Simulation summary

Formula, Symmetry, Case, Functional, Remark, Result, experiment
Ti7N8, "Fm-3m, No. 225", -, r2SCAN, -, width of the clear window above the lowest plasmon 0.00 eV; width of the hyperbolic range of photon energy 0.00 eV; chroma C* 9; lightness L* 62; redness a* -2; yellowness b* -9, -
MgBe2S3, Imm2, -, HSE06, -, magnetic moment 0.00 μB/atom, -
Au5Ag3S4, "R-3m, No. 166", -, r2SCAN, -, magnetic moment 0.00 μB/atom, -
MoWO6, "Pc, No. 7", -, r2SCAN+U, -, density 5.86 g/cm³; energy above competing phases 3 meV/atom, -
AlGaTe2, "R3m, No. 160", -, DD-r2SCANH with spin-orbit coupling, -, calculated band gap 1.51 eV, -
MoTiZnO6, "R3, No. 146", -, r2SCANh, without LO-TO splitting, highest zone-center phonon 894 cm-1, -
CoZnS2, "P-4m2, No. 115", -, r2SCAN+rVV10, -, largest atomic moment 2.22 μB; magnetisation 0.00 T; lead of parallel spins over the best other order -172 meV per magnetic atom, -
YNbN2, R3m, -, r2SCAN, -, density 7.05 g/cm³; energy above competing phases 136 meV/atom; cohesive energy 6.55 eV/atom, -
Au2NiO4, "I4/mmm, No. 139", -, r2SCAN+U, -, shear modulus 36 GPa; Young's modulus 98 GPa, -
WTiSr2O6, "Fm-3m, No. 225", -, r2SCAN, -, magnetic moment 0.00 μB/atom, -
GaMg2SbN4, "Pmn21, No. 31", -, r2SCAN, -, density 4.79 g/cm³; energy above competing phases 15 meV/atom; cohesive energy 4.06 eV/atom, -
vanadium(IV) oxide sulfate (VO(SO4)), "C2, No. 5", temperature: 300, r2SCAN+U, -, share of the heat-carrying phonons' scattering that is by four-phonon collisions at 300 K by the Boltzmann equation in r2SCAN+U 14.0 %; free path beyond which half of the heat is carried at 300 K by the Boltzmann equation in r2SCAN+U 36.1 nm, -
Ag4MgBa, "Cmmm, No. 65", -, r2SCAN, -, formation energy -0.19 eV/atom, -
W4ZrY7N16, "R-3m, No. 166", -, r2SCAN, -, formation energy -1.27 eV/atom, -
TaZrLaSrO4N2, "P21, No. 4", -, HSE06, -, calculated least direct gap 3.06 eV; calculated band gap with spin-orbit coupling 3.02 eV; density 7.24 g/cm³; energy above competing phases 35 meV/atom, -
Ni3In2Sn, P6/mmm, -, r2SCAN, -, resistivity at 300 K 9.5 μΩ cm, -
Mo2Te3Se, "P63/mmc, No. 194", "temperature: 900, bands: hse06, carriers: electrons, doping: 19", "AMSET without the carriers' screening of phonons (r2SCAN's bands fitted to HSE06's, with spin-orbit coupling)", -, mobility of electrons at 900 K by AMSET 58 cm²/(V s); mobility of electrons at 900 K by AMSET along the second-best axis 61 cm²/(V s); share of polar phonons in the pure crystal's scattering of electrons at 900 K 84 %; rate at which polar phonons scatter electrons in the pure crystal at 900 K 22.1 per ps; mobility with 10¹⁹ electrons per cm³ at 900 K by AMSET 35 cm²/(V s); conductivity with 10¹⁹ electrons per cm³ at 900 K by AMSET 56 S/cm, -
IrTcSi3, "Pbcn, No. 60", -, HSE06, -, calculated least direct gap 1.44 eV, -
2H-gallium antimonide, -, -, r2SCAN, -, calculated band gap 0.41 eV, "GaSb (P63mc): band gap 0.84 eV (nanostructure, monochromated valence EELS onset)"
Y2Si7O2, "R-3m, No. 166", -, r2SCAN, -, lattice thermal conductivity along a at 300 K by the Boltzmann equation in r2SCAN 24.31 W/(m K); lattice thermal conductivity along b at 300 K by the Boltzmann equation in r2SCAN 24.31 W/(m K); free path beyond which half of the heat is carried at 300 K by the Boltzmann equation in r2SCAN 40.4 nm; mean lattice thermal conductivity with one isotope of each element at 300 K by the Boltzmann equation in r2SCAN 19.06 W/(m K); share of the heat-carrying phonons' scattering that is by four-phonon collisions at 300 K by the Boltzmann equation in r2SCAN 4.5 %; lattice thermal conductivity in its best direction at 300 K by the Boltzmann equation in r2SCAN 24.31 W/(m K), -
nitrosonium tetrafluoroborate ((NO)(BF4)), "P212121, No. 19", (210) slab, r2SCAN+D3, -, surface energy 0.20 J/m2, -
FeCu3Lu2O6, "C2/m, No. 12", -, r2SCAN+U, -, formation energy -2.17 eV/atom, -
CdZnSi2P4, I-4, -, "r2SCANh, of the electrons alone, at long wavelengths", -, birefringence 0.012; refractive index 3.006, -
ReTaN2, "P-6m2, No. 187", -, PBEsol, -, formation energy -0.33 eV/atom, -
InAs, Pnnm, -, r2SCAN+rVV10, -, volume 28.1 Å³/atom, InAs (F-43m): volume 27.79 Å³/atom (diffraction)
beryllium silicate (Be2SiO4), "I-42d, No. 122", -, HSE06, -, calculated band gap 8.04 eV, "Be2SiO4 (R-3): band gap 8.5 eV (single crystal, 300 K, estimate from VUV reflection and luminescence excitation spectra)"
Ga8Rh, "I4/mcm, No. 140", spin-orbit: if heavy, isotropic Eliashberg theory in r2SCAN, -, superconducting temperature by isotropic Eliashberg theory 4.8 K, -
ZrCu, P4/nmm, (102) surface, r2SCAN, -, work function 3.96 eV, -
Sm2Hg2W3O16S, "P1, No. 1", (011) slab, r2SCAN+rVV10, -, surface energy 0.53 J/m2, -
GeBr2Cl2, F-43m, -, r2SCAN+D4, -, magnetic moment 0.00 μB/atom, -
Sn2ZrO6, "Pnnm, No. 58", temperature: 300, Boltzmann equation in r2SCAN, -, "mean lattice thermal conductivity in r2SCAN at 300 K 26.9 W/(m K); lattice thermal conductivity in its worst direction at 300 K by the Boltzmann equation in r2SCAN 19.54 W/(m K); ratio of the best direction's lattice thermal conductivity to the worst's at 300 K by the Boltzmann equation in r2SCAN 1.93; mean width of the phonons, as a share of their frequency, at 300 K by the Boltzmann equation in r2SCAN 1.11 %; share of the lattice thermal conductivity that is tunnelling between modes at 300 K by the Boltzmann equation in r2SCAN 3.48 %", -
Sn2CsI5, "C2/m, No. 12", -, r2SCAN+rVV10, without LO-TO splitting, highest zone-center phonon 142 cm-1, -